At the MACE-MPA-0 (machine-learned potential) level, RhNiAg2 (space group P4/mmm) shows a C44 of 74.71 GPa, a Voigt-Reuss-Hill Poisson ratio ν_VRH of 0.329, an aggregate compressional wave velocity VP of 4.236 km s⁻¹, a shear sound speed (polycrystalline) of 2.138 km s⁻¹ and a Debye temperature (elastic) of 288.1 K.
At the PET-MAD-S 1.6 (machine-learned potential) level, HfMo3N4 (space group P-6m2) shows a C44 of 137.1 GPa, a Voigt-Reuss-Hill Poisson ratio ν_VRH of 0.272, an aggregate compressional wave velocity VP of 6.619 km s⁻¹, a shear sound speed (polycrystalline) of 3.703 km s⁻¹ and a Debye temperature (elastic) of 563.3 K.
At the r2SCAN level, TiNbMoRu (space group F-43m) shows a C44 of 73.12 GPa, an orientationally averaged unscreened plasma frequency of 5.805 eV, a mean ρ0 × λ over crystal directions of 7.451 10⁻¹⁶ Ω m², a Voigt-Reuss-Hill Poisson ratio ν_VRH of 0.315, an aggregate compressional wave velocity VP of 6.211 km s⁻¹ and a shear sound speed (polycrystalline) of 3.230 km s⁻¹.
According to MACE-MPA-0 (machine-learned potential), GaB2N2P (space group I-4m2) has a C44 of 122.4 GPa, a Voigt-Reuss-Hill Poisson ratio ν_VRH of 0.271, a Vickers hardness (empirical model) of 13.71 GPa, an aggregate compressional wave velocity VP of 8.164 km s⁻¹, a shear sound speed (polycrystalline) of 4.573 km s⁻¹ and a Debye temperature (elastic) of 713.4 K.
At the MACE-MPA-0 (machine-learned potential) level, InGaP2 (space group P4/mmm) shows a C44 of 32.37 GPa, a Voigt-Reuss-Hill Poisson ratio ν_VRH of 0.287, an aggregate compressional wave velocity VP of 5.137 km s⁻¹, a shear sound speed (polycrystalline) of 2.806 km s⁻¹ and a Debye temperature (elastic) of 348.4 K.
At the PBEsol level, Ge3Si (space group P-4m2) (uniaxial strain ∥ [001]: +1.5%) shows a C44 of 63.24 GPa, a strain energy of 1.540 meV/atom, an applied uniaxial stress (σ > 0 for tension) of 1.525 GPa, a Voigt-Reuss-Hill Poisson ratio ν_VRH of 0.206, an aggregate compressional wave velocity VP of 5.566 km s⁻¹ and a shear sound speed (polycrystalline) of 3.386 km s⁻¹.
According to PET-OMat-S+D3(BJ) (machine-learned potential), YInN2 (space group P-4m2) has a C44 of 39.19 GPa, a Voigt-Reuss-Hill Poisson ratio ν_VRH of 0.376, an aggregate compressional wave velocity VP of 5.248 km s⁻¹, a shear sound speed (polycrystalline) of 2.341 km s⁻¹ and a Debye temperature (elastic) of 306.4 K.
At the PBEsol level, TiAu2Al (space group Fm-3m) shows a C44 of 68.91 GPa and a Voigt-Reuss-Hill Poisson ratio ν_VRH of 0.410.
According to PET-OMAD-S (machine-learned potential), AlBNAs (space group R3m) has a C44 of 63.76 GPa, a Voigt-Reuss-Hill Poisson ratio ν_VRH of 0.250, an aggregate compressional wave velocity VP of 7.882 km s⁻¹, a shear sound speed (polycrystalline) of 4.550 km s⁻¹ and a Debye temperature (elastic) of 650.5 K.
When InN (P63mc) is measured, the C44 is 55 GPa (film, grazing-incidence inelastic x-ray scattering). At the PBEsol level, w-InN (+2.4% (0001) biaxial strain) shows a C44 of 52.28 GPa, a strain energy of 12.75 meV/atom, an average in-plane stress (tensile positive) of 5.582 GPa, a Voigt-Reuss-Hill Poisson ratio ν_VRH of 0.300, an aggregate compressional wave velocity VP of 5.303 km s⁻¹ and a shear sound speed (polycrystalline) of 2.834 km s⁻¹.
According to SevenNet-0 (machine-learned potential), ZrTaSi2 (space group R-3m) (remark: doubtful: it relaxed to a cell whose proportions differ from the given one's by over 8%) has a C44 of 108.8 GPa, a Voigt-Reuss-Hill Poisson ratio ν_VRH of 0.377, an aggregate compressional wave velocity VP of 5.166 km s⁻¹, a shear sound speed (polycrystalline) of 2.299 km s⁻¹ and a Debye temperature (elastic) of 295.0 K.
According to PET-OMat-S (machine-learned potential), NbZrTi2N4 (space group P4/mmm) has a C44 of 108.1 GPa, a Voigt-Reuss-Hill Poisson ratio ν_VRH of 0.273, an aggregate compressional wave velocity VP of 8.315 km s⁻¹, a shear sound speed (polycrystalline) of 4.645 km s⁻¹ and a Debye temperature (elastic) of 698.0 K.